DFT results

Formula, Symmetry, Case, Theory, Remark, Result, measured
alpha-SnO, P4/nmm, -, PBE+D3, -, energy of formation -1.32 eV/atom, formation enthalpy -280.7 kJ/mol (298 K)
wolframite-type MgMoO4, P2/c, -, HSE06+D3, -, calculated band gap 4.11 eV, "MgMoO4 (C2/m): optical gap 4.97 eV (the energy at which the edge's Urbach tails converge, from 100 to 500 K, by optical absorption, on a single crystal)"
Bi4Si3O12, I-43d, -, PBE0, "of the electrons alone, at long wavelengths", refractive index 1.92; birefringence 0.000, "refractive index 2.05 (eulytine, at 589 nm)"
BaSn2S5, Pccn, -, hybrid DFT (HSE06), -, calculated band gap 2.65 eV, "BaSn2S5 (orthorhombic): band gap 2.35 eV (single crystal, approximate value)"
B1 LiCl, -, -, BLYP, -, energy of formation -1.93 eV/atom, "formation enthalpy -409 kJ/mol, or -2.12 eV/atom (298 K, thermochemical tables)"
GdNi, Cmcm, -, rev-vdW-DF2, -, volume 20.1 Å³/atom, volume 20.62 Å³/atom (diffraction)
Sr(N3)2, Fddd, -, DFT (PBE), -, volume 15.6 Å³/atom, -
1T-VSe2, -, -, DFT (PBEsol), in its own antiferromagnetic order, net moment 0.00 μB/atom, -
zircon-type LuPO4, I41/amd, -, SCAN, -, isotropic shear modulus 77.3 GPa; isotropic Young's modulus 202 GPa; isotropic Poisson's ratio 0.304; elastic constant C11 322 GPa; elastic constant C12 35.0 GPa; elastic constant C13 113 GPa, "shear modulus 73.3 GPa (Hill average of elastic constants measured by Brillouin scattering), Young's modulus 192.1 GPa (Hill average of elastic constants measured by Brillouin scattering), Poisson's ratio 0.31 (Hill average of elastic constants measured by Brillouin scattering), C11 320 GPa (Brillouin scattering), C12 36 GPa (Brillouin scattering), C13 115 GPa (Brillouin scattering)"
Cu2ZnSnS4, I-4, -, "r2SCAN, corrected for spin-orbit coupling", -, energy of formation -0.57 eV/atom, formation enthalpy -467.6 kJ/mol
defect chalcopyrite ZnGa2Se4, -, -, LAK, -, energy of formation -0.80 eV/atom, -
monticellite (CaMgSiO4), -, -, DFT (LDA), -, calculated band gap 4.83 eV, -
orthorhombic CsPbBr3, -, -, vdW-DF3-opt2, it relaxed far from the starting structure, energy of formation -1.32 eV/atom, -
Pd3P2S8, P-3m1, on the r2SCAN+rVV10 structure, r2SCAN0, -, calculated band gap 3.48 eV, optical gap 2.2 eV (approximate value)
IrSi3, P63mc, -, revPBE+D3, -, energy of formation -0.01 eV/atom, -
xenotime ErPO4, -, -, HSE06+D3, 4f levels left out, calculated least direct gap 8.24 eV, -